## AlHfIrMg (space group F4̄3m, cubic), using the MgHfIrGa cell parameters
BLYP results
computed E_gap: 0.00 eV

## HfSSe (space group P3m1, trigonal)
HSE06+D3(BJ) results
computed E_gap: 0.35 eV

## HfNb₅ (space group Cmmm, orthorhombic), P = 7.5 GPa
HSE06 results
computed E_gap: 0.00 eV

## YCo3B2 (space group P6/mmm), at 20 GPa
LDA results
computed E_gap: 0.00 eV
expt.: YCo3B2 (P6/mmm) at ambient pressure: band gap = 0 eV (a metal, no gap)

## AlRuTi (space group I4mm, tetragonal), applied [110]–[001] shear of +2.25%
TM results
computed E_gap: 0.00 eV

## Ge₃Sn₅ (space group R3m, rhombohedral)
r2SCAN results
computed E_gap: 0.00 eV

## wurtzite magnesium telluride (space group P6₃mc, hexagonal), -1% axial strain in the [112̄0] direction
r2SCAN results
computed E_gap: 3.13 eV
expt.: unstrained MgTe (β, wurtzite, P63mc): band gap = 3.49 eV (direct)

## PbSi3Ge4 (space group Pm)
HSEsol results
computed E_gap: 0.37 eV

## CaIInO₂ (space group C2/m, monoclinic)
revM11 results
computed E_gap: 7.69 eV

## KNbCl6 (space group R-3), at 8 GPa
optB88-vdW results
computed E_gap: 1.68 eV

## 3R-tungsten diselenide, -0.5% isotropic strain within the (0001) plane
LDA results
computed E_gap: 0.90 eV
expt.: WSe2 (P63/mmc): band gap = 1.2 eV (n-type)

## Cd3Zn2Al (space group Cmmm)
SG4 results
computed E_gap: 0.00 eV

## NaO₂Sc (space group I4₁/amd, tetragonal)
HSE06 results
computed E_gap: 5.29 eV

## Zr2TiGa (space group P4/mmm), on the lattice of Zr2TiSn
r2SCAN+D3(BJ)-ATM results
computed E_gap: 0.00 eV

## EuSn₂ (space group P3̄m1, trigonal)
HISS results
remark: doubtful: it relaxed to a cell whose proportions differ from the given one's by over 8%
computed E_gap: 0.00 eV

## Ta₃Ti₂ (space group I4/mmm, tetragonal)
HSE06 results
computed E_gap: 0.00 eV

## MgRu2Al3 (space group P4/mmm)
PBEsol+DMFT results
computed E_gap: 0.00 eV

## Ga3NP2 (space group Imm2)
HSE06 results
computed E_gap: 1.20 eV

## CaLa₂PtSr (space group P4/mmm, tetragonal)
PBEsol results
computed E_gap: 0.00 eV

## MgGeN2 (space group I-42d)
LDA results
computed E_gap: 2.81 eV
expt.: MgGeN2 (Pna21): band gap = 4.28 eV (film, optical transmittance)

## AgCuIn₂S₄ (space group I4̄, tetragonal)
LDA results
remark: doubtful: the gap is so narrow that the bands may be crossed or inverted
computed E_gap: 0.07 eV

## I₆SnTlY (space group P312, trigonal), using the YTlGeI₆ cell parameters
GW (G₀W₀@HSE06) results
computed E_gap: 3.92 eV

## CsNO3 (space group Pmmn), +1% biaxial strain in the (100) plane
HSE06 results
computed E_gap: 5.21 eV

## AlGa₃O₈Zn₂ (space group R3̄m, rhombohedral), -1.5% isotropic strain within the (0001) plane
WC results
computed E_gap: 3.02 eV